First-principles data

| Crystal | Space group | System | Functional | Remark | Result | experiment |
|---|---|---|---|---|---|---|
| AsMnTe3 | C2/m | - | r2SCAN+rVV10 | doubtful: it includes the strain energy of another functional's geometry | E_f -0.13 eV per atom | - |
| Ba2BiO6Ta | R-3 | - | DFT-LDA | - | CBM effective mass 0.46 m_0 | - |
| AsIn3Sb2 | I-4m2 | +1.5% biaxial strain in the (100) plane | MACE-MPA-0 (machine-learned potential) | - | E(ε) − E(0) 3.765 meV per atom; average in-plane stress (tensile positive) 1.181 GPa | - |
| AsAuCa2 | Fm-3m | -1.5% biaxial strain in the (110) plane | DFT (PBE) | without LO-TO splitting | highest-frequency Γ mode without LO–TO splitting 200 1/cm | - |
| NiO | - | sheet, +1% biaxial strain in its plane | MS2 | - | work function Φ 4.81 eV | - |
| ordered Sc0.75In0.25N | Pmmm | - | HSEsol | - | theoretical bandgap 1.74 eV | - |
| C4Nb3Zr | R-3m | +3% biaxial strain in the (0001) plane | DFT (PBE) | - | a-axis lattice constant 3.302 Å; lattice parameter c 30.84 Å; D_calc 7.148 g/cm3; average nearest-neighbour interatomic distance 2.290 Å; minimum first-shell distance around Nb 2.278 Å; maximum distance from Nb to its first-shell neighbors 2.286 Å | - |
| ordered In0.25Ga0.375Al0.375N | Pm | - | HSE06@PBE | - | theoretical bandgap 2.27 eV | - |
| Cd5HgS6 | P3m1 | +3.38% shear strain between [0001] and [11-20] | GLLB-SC | - | CBM effective mass 0.15 m_0 | - |
| PbF2 | Fm-3m | - | r2SCAN meta-GGA | without LO-TO splitting | highest-frequency Γ mode without LO–TO splitting 250 1/cm | highest zone-centre phonon = 257 cm⁻¹ (300 K, Raman scattering) |
| ordered W0.5Mo0.5O3 | P21/m | -3% uniaxial strain along [001] | r2SCAN+rVV10 | - | CBM effective mass 0.54 m_0 | - |
| γ-HZr | - | at 3 GPa | PET-OMat-S (machine-learned potential) | without LO-TO splitting | highest-frequency Γ mode without LO–TO splitting 1337 1/cm | - |
| Al2O6PbZr | I-42m | - | HSE06@PBE | - | theoretical bandgap 3.30 eV | - |
| GeSSe | - | sheet | SevenNet-0 (machine-learned potential) | - | average in-plane Young's modulus of the sheet 47.08 N/m | - |
| CaIn3NaP4 | P-43m | - | DFT (PBE) | without LO-TO splitting | highest-frequency Γ mode without LO–TO splitting 350 1/cm | - |
| PbCdS2 | P3m1 | at 1 GPa | PBE0@PBE | - | theoretical direct band gap 3.183 eV | - |